{"formula": "corundum-type In₂O₃", "case": "biaxially strained by +3.6% in the (0001) plane", "xc": "PET-OMAD-S+D3(BJ) (machine-learned potential)", "V/N [Å³ per atom]": 13.0, "measured": "unstrained In2O3 (R-3c): volume = 12.61 Å³/atom (diffraction)"}
{"formula": "AlBNAs", "sg": "P6̄m2, hexagonal", "xc": "vdW-DF-C09", "V/N [Å³ per atom]": 15.1}
{"formula": "Ca₂ZrSnO₆", "sg": "P4/mmm, tetragonal", "xc": "MACE-MPA-0 (machine-learned potential)", "V/N [Å³ per atom]": 13.9}
{"formula": "SrPbSn₂O₆", "sg": "Amm2, orthorhombic", "xc": "PBE", "V/N [Å³ per atom]": 14.0}